Computed values

## tungsten disulfide, isolated sheet, +1.5% in-plane biaxial strain
HSE06 hybrid DFT results
ionization energy: 6.09 eV

## alpha-tin monoxide, ε_biax = -1.2% in the (001) plane
r2SCAN+D3(BJ) results
volume: 16.9 Å³/atom
experimental value: unstrained SnO (P4/nmm): volume 17.48 Å³/atom (diffraction)

## calcium cadmium zinc oxide (CaCdZn₂O₄) (#38)
PBEsol+SOC results
mean electron mass: 0.20 m_e

## CoNiCuGa (F-43m)
GGA-PBEsol results
energy of formation: -0.07 eV/atom

## GeSi₂O₆ (#5), ε_[001] = -1.2%, uniaxial
GLLB-SC results
computed band gap: 8.07 eV

## magnesium vanadium oxide (MgVO₃) (#221)
CHGNet 0.3.0 (machine-learned potential) results
shear modulus (Hill average): 44.81 GPa
Young's modulus (Hill average): 124.3 GPa
elastic constant C11: 227.7 GPa
elastic constant C12: 160.6 GPa
elastic constant C44: 54.35 GPa
Poisson's ratio (Hill average): 0.387

## indium aluminum gallium phosphide (In₃AlGa₂P₆) (#157), ε_biax = +2% in the (0001) plane
PET-OMat-S (machine-learned potential) results
volume: 24.3 Å³/atom

## rocksalt silver chloride (#225), ε_biax = -3% in the (111) plane
GGA-PBEsol results
energy relative to the unstrained cell: 3.478 meV/atom
mean in-plane stress, positive in tension: -0.735 GPa

## tin cadmium oxide (SnCdO₂) (#99)
PBE+D3(BJ) results
mean electron mass: 0.37 m_e

## B1 lead telluride
HSEsol results
computed band gap: 1.15 eV
experimental value: band gap 0.3 eV (rock-salt)

## lithium lanthanum tungstate (#82)
GGA-PBE results
mean electron mass: 1.89 m_e

## WNbO4 (Cmmm), -1.5% uniaxial strain along [010], other dimensions held
GGA-PBEsol results
density of states within about 0.2 eV of the Fermi level: 0.470 states/eV per atom
energy relative to the unstrained cell: 5.213 meV/atom
uniaxial stress, positive in tension: -9.677 GPa